First-principles data

- orthorhombic LaGaO3 in Pnma: MS-PBEl computed Eg 4.02 eV; vs experiment: band gap = 4.4 eV
- ZrPtGe in P-6m2: r²SCAN heat of formation -1.00 eV per atom
- FeCsF6 in R-3m: GGA-PBEsol (remark: doubtful) hole effective mass (harmonic mean over directions) 5.400 mₑ
- In3B2As5 in R3m: GGA-PBEsol heat of formation 0.21 eV per atom
- Al4FeMn3 in P4/mmm, under biaxial strain of +3% in the (110) plane, other dimensions fixed: PBEsol+DMFT largest lasting magnetic moment of any d shell in the paramagnetic regime 2.373 μB, maximum instantaneous local moment of a d shell 2.837 μB
- InIr2Ta in I4/mmm: PET-OMAD-S (machine-learned potential) C44 107.6 GPa, Poisson's ratio from the Hill-averaged bulk and shear moduli 0.316, aggregate compressional wave velocity VP 4.700 km s⁻¹, transverse wave speed cT in a polycrystalline solid 2.439 km s⁻¹, elastic-constant Debye temperature TD 322.7 K
- Cu2SiS3 in Imm2: HISS volume 17.7 Å3/atom
- Pb6S2Te3Se in Cm: GGA-PBEsol (remark: doubtful) CBM effective mass 0.12 mₑ